Calculated properties

r²SCAN+rVV10 shifted to the HSE06 gap run on orthorhombic RbCuPu₂Se₄ (space group Cmcm) finished: refractive index n (λ → ∞) = 2.69, high-frequency dielectric constant = 7.22, index of refraction n for 589 nm light = 2.68, optical anisotropy Δn in the long-wavelength limit = 0.151, birefringence Δn at 589 nm = 0.215, energy at which direct absorption first reaches 1 per micrometre = 1.42 eV
r²SCAN shifted to the HSE06 gap run on triclinic Cs₂K₂Cd₃O₅ (space group P1̄) finished: refractive index n (λ → ∞) = 1.91, high-frequency dielectric constant = 3.66, index of refraction n for 589 nm light = 2.01, optical anisotropy Δn in the long-wavelength limit = 0.046, birefringence Δn at 589 nm = 0.069, energy at which direct absorption first reaches 1 per micrometre = 2.64 eV
r²SCAN shifted to the HSE06 gap run on monoclinic Rb₂YAcO₄ (space group P2/m) finished: refractive index n (λ → ∞) = 1.83, high-frequency dielectric constant = 3.36, index of refraction n for 589 nm light = 1.86, optical anisotropy Δn in the long-wavelength limit = 0.064, birefringence Δn at 589 nm = 0.070, Abbe number = 38
r²SCAN+rVV10 shifted to the HSE06 gap run on monoclinic C₈H₇N₃ (space group P2₁/c) finished: refractive index n (λ → ∞) = 1.83, high-frequency dielectric constant = 3.36, index of refraction n for 589 nm light = 1.89, optical anisotropy Δn in the long-wavelength limit = 0.441, birefringence Δn at 589 nm = 0.507, Abbe number = 20
r²SCAN+rVV10 shifted to the HSE06 gap run on tetragonal Ag₄ZrSe₄ (space group I4̄2m) finished: refractive index n (λ → ∞) = 2.62, high-frequency dielectric constant = 6.87, index of refraction n for 589 nm light = 2.90, optical anisotropy Δn in the long-wavelength limit = 0.031, birefringence Δn at 589 nm = 0.025, energy at which direct absorption first reaches 1 per micrometre = 2.41 eV
r²SCAN+rVV10 shifted to the HSE06 gap run on monoclinic K₂Au₂UTe₄ (space group C2/m) finished: refractive index n (λ → ∞) = 2.97, high-frequency dielectric constant = 8.81, index of refraction n for 589 nm light = 3.10, optical anisotropy Δn in the long-wavelength limit = 0.389, birefringence Δn at 589 nm = 0.149, energy at which direct absorption first reaches 1 per micrometre = 1.27 eV
r²SCAN+U shifted to the HSE06 gap run on BaLa2NiO5 (space group Immm) finished: refractive index n (λ → ∞) = 2.06, high-frequency dielectric constant = 4.25, index of refraction n for 589 nm light = 2.11, optical anisotropy Δn in the long-wavelength limit = 0.050, birefringence Δn at 589 nm = 0.055, Abbe number = 31
r²SCAN+U shifted to the HSE06 gap run on CuCoO₂ delafossite finished: refractive index n (λ → ∞) = 2.72, high-frequency dielectric constant = 7.41, index of refraction n for 589 nm light = 2.98, optical anisotropy Δn in the long-wavelength limit = 0.171, birefringence Δn at 589 nm = 0.238, energy at which direct absorption first reaches 1 per micrometre = 3.21 eV
r²SCAN+rVV10 shifted to the HSE06 gap run on tetragonal RbLiHgTe₂ (space group I4̄m2) finished: refractive index n (λ → ∞) = 2.65, high-frequency dielectric constant = 7.02, index of refraction n for 589 nm light = 3.07, optical anisotropy Δn in the long-wavelength limit = 0.073, birefringence Δn at 589 nm = 0.092, energy at which direct absorption first reaches 1 per micrometre = 1.48 eV
r²SCAN+rVV10 shifted to the HSE06 gap run on Bi2TeSe2 (space group Immm) finished: refractive index n (λ → ∞) = 4.74, high-frequency dielectric constant = 22.5, index of refraction n for 589 nm light = 6.19, optical anisotropy Δn in the long-wavelength limit = 0.481, birefringence Δn at 589 nm = 1.619, energy at which direct absorption first reaches 1 per micrometre = 0.84 eV
r²SCAN shifted to the HSE06 gap run on CuZn2(AsO4)2 (space group P-1) finished: refractive index n (λ → ∞) = 1.80, high-frequency dielectric constant = 3.24, index of refraction n for 589 nm light = 1.83, optical anisotropy Δn in the long-wavelength limit = 0.100, birefringence Δn at 589 nm = 0.113, Abbe number = 40 [expt.: refractive index = 1.874 (stranskiite, at 589 nm, greatest principal value)]
r²SCAN+rVV10 shifted to the HSE06 gap run on monoclinic Cs₂NpBr₄Cl₂ (space group C2/m) finished: refractive index n (λ → ∞) = 1.80, high-frequency dielectric constant = 3.24, index of refraction n for 589 nm light = 1.84, optical anisotropy Δn in the long-wavelength limit = 0.043, birefringence Δn at 589 nm = 0.052, Abbe number = 28
r²SCAN shifted to the HSE06 gap run on cubic Gd₃Ga₅O₁₂ (space group Ia3̄d) finished: refractive index n (λ → ∞) = 1.93, high-frequency dielectric constant = 3.71, index of refraction n for 589 nm light = 1.96, Abbe number = 46, energy at which direct absorption first reaches 1 per micrometre = 5.20 eV, theoretical absorption onset relative to the band gap = 0.03 eV [expt.: refractive index = 1.97 (at 589 nm, gemmological index)]
r²SCAN shifted to the HSE06 gap run on orthorhombic La₃TcO₇ (space group Cmcm) finished: refractive index n (λ → ∞) = 2.27, high-frequency dielectric constant = 5.13, index of refraction n for 589 nm light = 2.12, optical anisotropy Δn in the long-wavelength limit = 0.077, birefringence Δn at 589 nm = 0.388, energy at which direct absorption first reaches 1 per micrometre = 1.72 eV
r²SCAN shifted to the HSE06 gap run on double perovskite Sr₂YSbO₆ finished: refractive index n (λ → ∞) = 1.87, high-frequency dielectric constant = 3.49, index of refraction n for 589 nm light = 1.89, optical anisotropy Δn in the long-wavelength limit = 0.010, birefringence Δn at 589 nm = 0.010, Abbe number = 48
r²SCAN+rVV10 shifted to the HSE06 gap run on triclinic C₈H₁₄O₁₂Zn (space group P1̄) finished: refractive index n (λ → ∞) = 1.65, high-frequency dielectric constant = 2.74, index of refraction n for 589 nm light = 1.68, optical anisotropy Δn in the long-wavelength limit = 0.373, birefringence Δn at 589 nm = 0.411, Abbe number = 33
r²SCAN+rVV10 shifted to the HSE06 gap run on hexagonal Ba(SH)I (space group P6₃mc) finished: refractive index n (λ → ∞) = 1.85, high-frequency dielectric constant = 3.43, index of refraction n for 589 nm light = 1.90, optical anisotropy Δn in the long-wavelength limit = 0.020, birefringence Δn at 589 nm = 0.026, Abbe number = 26
r²SCAN shifted to the HSE06 gap run on monoclinic Ba₂CaPuO₆ (space group C2/m) finished: refractive index n (λ → ∞) = 2.01, high-frequency dielectric constant = 4.04, index of refraction n for 589 nm light = 2.06, optical anisotropy Δn in the long-wavelength limit = 0.026, birefringence Δn at 589 nm = 0.034, energy at which direct absorption first reaches 1 per micrometre = 2.88 eV
r²SCAN shifted to the HSE06 gap + SOC run on K6U2Mo4O21 (space group P-1) finished: refractive index n (λ → ∞) = 1.79, high-frequency dielectric constant = 3.20, index of refraction n for 589 nm light = 1.83, optical anisotropy Δn in the long-wavelength limit = 0.041, birefringence Δn at 589 nm = 0.050, Abbe number = 29
r²SCAN shifted to the HSE06 gap run on NASICON NaZr₂(PO₄)₃ finished: refractive index n (λ → ∞) = 1.65, high-frequency dielectric constant = 2.72, index of refraction n for 589 nm light = 1.67, optical anisotropy Δn in the long-wavelength limit = 0.012, birefringence Δn at 589 nm = 0.013, Abbe number = 49
r²SCAN shifted to the HSE06 gap run on K2LaAtO6 (space group Fm-3m) finished: refractive index n (λ → ∞) = 1.94, high-frequency dielectric constant = 3.77, index of refraction n for 589 nm light = 2.01, energy at which direct absorption first reaches 1 per micrometre = 3.32 eV, theoretical absorption onset relative to the band gap = 0.90 eV, energy at which direct absorption first reaches 10 per micrometre = 3.72 eV
r²SCAN+rVV10 shifted to the HSE06 gap run on tetragonal Cs₄PuO₅ (space group I4) finished: refractive index n (λ → ∞) = 1.86, high-frequency dielectric constant = 3.47, index of refraction n for 589 nm light = 1.91, optical anisotropy Δn in the long-wavelength limit = 0.084, birefringence Δn at 589 nm = 0.085, Abbe number = 27
r²SCAN+rVV10 shifted to the HSE06 gap run on orthorhombic CsHg₂AlSe₄ (space group I222) finished: refractive index n (λ → ∞) = 2.34, high-frequency dielectric constant = 5.49, index of refraction n for 589 nm light = 2.51, optical anisotropy Δn in the long-wavelength limit = 0.403, birefringence Δn at 589 nm = 0.491, energy at which direct absorption first reaches 1 per micrometre = 2.76 eV
r²SCAN+rVV10 shifted to the HSE06 gap run on rhombohedral Cs₄PrAc₃S₈ (space group R3̄m) finished: refractive index n (λ → ∞) = 2.10, high-frequency dielectric constant = 4.39, index of refraction n for 589 nm light = 2.19, optical anisotropy Δn in the long-wavelength limit = 0.068, birefringence Δn at 589 nm = 0.085, Abbe number = 16
r²SCAN shifted to the HSE06 gap + SOC run on tetragonal Cs₄PtS (space group P4/mmm) finished: refractive index n (λ → ∞) = 2.10, high-frequency dielectric constant = 4.39, index of refraction n for 589 nm light = 2.31, optical anisotropy Δn in the long-wavelength limit = 0.009, birefringence Δn at 589 nm = 0.018, energy at which direct absorption first reaches 1 per micrometre = 2.00 eV
r²SCAN+rVV10 shifted to the HSE06 gap run on Ba2YNpS6 (space group P21/c) finished: refractive index n (λ → ∞) = 2.52, high-frequency dielectric constant = 6.35, index of refraction n for 589 nm light = 3.01, optical anisotropy Δn in the long-wavelength limit = 0.031, birefringence Δn at 589 nm = 0.157, energy at which direct absorption first reaches 1 per micrometre = 1.80 eV
r²SCAN shifted to the HSE06 gap run on monoclinic CsNbV₂O₈ (space group P2₁/m) finished: refractive index n (λ → ∞) = 2.01, high-frequency dielectric constant = 4.03, index of refraction n for 589 nm light = 2.08, optical anisotropy Δn in the long-wavelength limit = 0.052, birefringence Δn at 589 nm = 0.054, Abbe number = 18
r²SCAN+U+rVV10 shifted to the HSE06 gap run on triclinic KBa₂MnCl₈ (space group P1̄) finished: refractive index n (λ → ∞) = 1.86, high-frequency dielectric constant = 3.46, index of refraction n for 589 nm light = 2.31, optical anisotropy Δn in the long-wavelength limit = 0.193, birefringence Δn at 589 nm = 0.659, energy at which direct absorption first reaches 1 per micrometre = 2.10 eV
r²SCAN+rVV10 shifted to the HSE06 gap run on tetragonal Cs₂SrI₂Cl₂ (space group I4/mmm) finished: refractive index n (λ → ∞) = 1.72, high-frequency dielectric constant = 2.95, index of refraction n for 589 nm light = 1.75, optical anisotropy Δn in the long-wavelength limit = 0.027, birefringence Δn at 589 nm = 0.031, Abbe number = 31
r²SCAN+rVV10 shifted to the HSE06 gap run on GdBiI6 (space group C2) finished: refractive index n (λ → ∞) = 2.24, high-frequency dielectric constant = 5.03, index of refraction n for 589 nm light = 2.37, optical anisotropy Δn in the long-wavelength limit = 0.039, birefringence Δn at 589 nm = 0.051, Abbe number = 14
r²SCAN+U shifted to the HSE06 gap run on tetragonal CaMg₃₀NiO₃₂ (space group P4/mmm) finished: refractive index n (λ → ∞) = 1.69, high-frequency dielectric constant = 2.86, index of refraction n for 589 nm light = 1.71, optical anisotropy Δn in the long-wavelength limit = 0.000, birefringence Δn at 589 nm = 0.000, Abbe number = 67
r²SCAN shifted to the HSE06 gap run on pyrochlore Ho₂Sn₂O₇ (remark: 4f levels left out) finished: refractive index n (λ → ∞) = 1.94, high-frequency dielectric constant = 3.76, index of refraction n for 589 nm light = 1.97, Abbe number = 43, energy at which direct absorption first reaches 1 per micrometre = 5.15 eV, theoretical absorption onset relative to the band gap = 0.62 eV